We ran r2SCAN on Tl2Hg3S4 [#15] and found that its volume per atom is 26.9 Å³/atom. As measured, Tl2Hg3S4 (C2/c) has a volume of 25.07 Å³/atom (293 K, diffraction).
When Pd2ZrSn [Fm-3m] is calculated with LDA, the volume per atom is 17.1 Å³/atom.
When CaTa4O11 [P6322] is calculated with B3LYP, the volume per atom is 13.1 Å³/atom. Measurements on it find a volume of 12.81 Å³/atom (diffraction).
When Zn3As2 [#137] is calculated with r²SCAN-L, the volume per atom is 20.6 Å³/atom. In the lab, it shows a volume of 20.33 Å³/atom (diffraction).
We ran r²SCAN0 on olivine-type LiMgPO4 and found that its volume per atom is 9.8 Å³/atom. As measured, LiMgPO4 (Pnma) has a volume of 10.05 Å³/atom (diffraction).
When orthorhombic I is calculated with revTPSS, the volume per atom is 45.5 Å³/atom. In the lab, it shows a volume of 42.63 Å³/atom (diffraction).
When ErAu2 [I4/mmm] is calculated with revTPSS, the volume per atom is 19.7 Å³/atom. Measurements on ErAu2 (I4/mmm) find a volume of 19.94 Å³/atom (diffraction).
We ran r2SCAN on β-Ag2MoO4 and found that its volume per atom is 14.4 Å³/atom. In experiments on Ag2MoO4 (Fd-3m), the volume is 14.45 Å³/atom (298 K, diffraction).
When cubic CaZrO3 is calculated with HSEsol, the volume per atom is 13.6 Å³/atom. Experimentally, it has a volume of 12.99 Å³/atom (diffraction).
When O'3-NaNiO2 [C2/m] is calculated with vdW-DF-cx, the volume per atom is 9.9 Å³/atom. In the lab, it shows a volume of 9.98 Å³/atom (diffraction).
When 2H-SnS2 [P-3m1] is calculated with optB86b-vdW, the volume per atom is 23.1 Å³/atom.
When EuIrGe3 [#107] is calculated with vdW-DF2, the volume per atom is 22.5 Å³/atom.